First-principles data

Compound & Space group & experimental value & Theory & Compression modulus [GPa] \\
\hline
antifluorite Mg$_2$Ge & Fm$\bar{3}$m, #225 & bulk modulus = 54.6 GPa (single crystal, from measured single-crystal elastic constants) & PET-OMat-S (machine-learned potential) & 51 \\
Y$_3$BiO$_4$SeS & Amm2, #38 & - & PBEsol & 89 \\
SnSi4C5 & R3m & - & GFN1-xTB (tight binding) & 200 \\
MnCo3Pt2Ni2 & C2/m & - & SevenNet-0 (machine-learned potential) & 182 \\
Se & Pm$\bar{3}$m, #221 & Se (hexagonal, P3121): bulk modulus = 9.1 GPa (298 K) & PBEsol & 82 \\
Zn$_2$AsI & P3m1, #156 & - & PBEsol & 31 \\
Yb$_4$SO$_3$ & Pm$\bar{3}$m, #221 & - & MACE-MPA-0 (machine-learned potential) & 102 \\
CsCl-type LaZn & Pm$\bar{3}$m, #221 & - & PET-MAD-S 1.6 (machine-learned potential) & 43 \\
In$_4$Ga$_4$SSe$_7$ & P3m1, #156 & - & MACE-MPA-0+D3(BJ) (machine-learned potential) & 33 \\
cesium nickel chloride (CsNiCl$_3$) & P6$_3$/mmc, #194 & bulk modulus = 22 GPa (295 K, from ultrasonic elastic constants) & PET-OMat-S (machine-learned potential) & 16 \\
Co & Fm$\bar{3}$m, #225 & bulk modulus = 182 GPa (300 K) & PBE & 220 \\
Ti2TaWN2 & P4mm & - & PET-MAD-S 1.6 (machine-learned potential) & 191 \\
hafnium molybdenum nickel silicide (HfMoNi$_2$Si$_8$) & P2/m, #10 & - & PET-OMat-S (machine-learned potential) & 137 \\
sodium lithium gallium telluride (NaLiGa$_2$Te$_4$) & I$\bar{4}$, #82 & - & PET-MAD-S 1.6 (machine-learned potential) & 27 \\
GaAl6N7 & R3m & - & PBEsol & 200 \\
In$_4$SeS$_3$ & R3m, #160 & - & MACE-MPA-0+D3(BJ) (machine-learned potential) & 32 \\